We ran RPBE on rhombohedral TiMg₂GeO₆ (space group R3, No. 146) and found that its electron band mass is 1.26 m0. When brookite (TiO₂) (biaxial ε∥ = -3%, (001) plane) is calculated with GGA-PBE, the cell length a is 5.023 Å, the length of lattice vector b is 8.986 Å, the c-axis lattice parameter is 5.673 Å, the ρ_calc is 4.144 g cm⁻³, the mean nearest-neighbor separation is 1.869 Å and the minimum first-shell coordination distance d_min of Ti is 1.856 Å. In the lab, TiO2 (oP24, Pbca) shows a = 9.19 Å (on the paper's own axes). In the lab, unstrained TiO2 (brookite, Pbca) shows a density of 4170 kg/m³. We ran PBE+D3(BJ) on Mo4Se5Te3 (space group P3m1) (+3.6% biaxial strain in the (0001) plane, other dimensions held) and found that its mean nearest-neighbor separation is 2.604 Å, its minimum first-shell coordination distance d_min of Te is 2.722 Å and its maximum first-shell bond length around tellurium is 2.722 Å. When orthorhombic SnInNaO₄ (space group Pmc2₁, No. 26) is calculated with r²SCAN, the electron band mass is 0.27 m0. We ran GGA-PBE on tetragonal CdCaO₂ (space group P4/mmm, No. 123) and found that its ρ_calc is 5.147 g cm⁻³, its mean nearest-neighbor separation is 2.284 Å, its cell length a is 4.300 Å, its c-axis lattice parameter is 3.219 Å and its mean Cd-site bond distance (CN = 4) is 2.150 Å. When monoclinic AgAuPt₂ (space group P2/m, No. 10) is calculated with PET-MAD-S 1.6 (machine-learned potential) (remark: without LO-TO splitting), the top zone-centre optical mode is 199 cm^-1. We ran GGA-PBE on Mg3Sc2N4 (space group C2/c) (on the lattice of Mg3Al2N4) and found that its electron band mass is 0.64 m0. When trigonal Bi₂Sb₄Te₉ (space group P3̄m1, No. 164) is calculated with PET-MAD-S 1.6+D3(BJ) (machine-learned potential), the mean atomic volume is 34 A^3/atom. We ran r²SCAN on antifluorite Be₂C and found that its mean atomic volume is 7 A^3/atom. In the lab, Be2C (Fm-3m) shows a volume of 6.77 Å³/atom (diffraction). We ran SevenNet-l3i5 (machine-learned potential) on rhombohedral AlTiO₃ (space group R3c, No. 161) and found that its lowest Γ-point phonon frequency excluding acoustic modes (imaginary reported as negative) is 204.3 cm^-1. When TaNbO5 (space group P2/m) (+1% biaxial strain in the (100) plane, other dimensions held) is calculated with GGA-PBEsol, the harmonic mean of the directional hole effective masses is 1.771 m0, the strain-induced change in total energy is 2.773 meV per atom and the mean in-plane stress σ∥ (positive = tensile) is 4.085 GPa. We ran LDA on monoclinic Fe₂Mn (space group C2/m, No. 12) (+2.4% [001] uniaxial strain, lateral dimensions fixed) and found that its mean density of states in a window of roughly ±0.4 eV centred on EF is 1.115 states/eV per atom and its largest single-site spin moment (m_max) is 1.964 μB. When orthorhombic Sn₇C (space group Amm2, No. 38) is calculated with MACE-MPA-0 (machine-learned potential), the mean atomic volume is 30 A^3/atom. When HfTaMoC3 (space group C2/c) (+2% uniaxial strain along [010]) is calculated with PET-MAD-S 1.6 (machine-learned potential), the strain-induced change in total energy is 4.481 meV per atom and the uniaxial tensile stress (negative in compression) is 6.370 GPa. We ran PBE+D3(BJ) on monoclinic InSe and found that its ρ_calc is 6.215 g cm⁻³, its mean nearest-neighbor separation is 2.688 Å, its cell length a is 11.88 Å, its length of lattice vector b is 4.138 Å, its c-axis lattice parameter is 4.505 Å and its lattice parameter β (conventional cell) is 110.8 °. In the lab, InSe (phase not stated) shows a density of 5.55 g/cm³. We ran LDA on ilmenite-type ZnSiO₃ (space group R3̄, No. 148) and found that its electron band mass is 0.33 m0.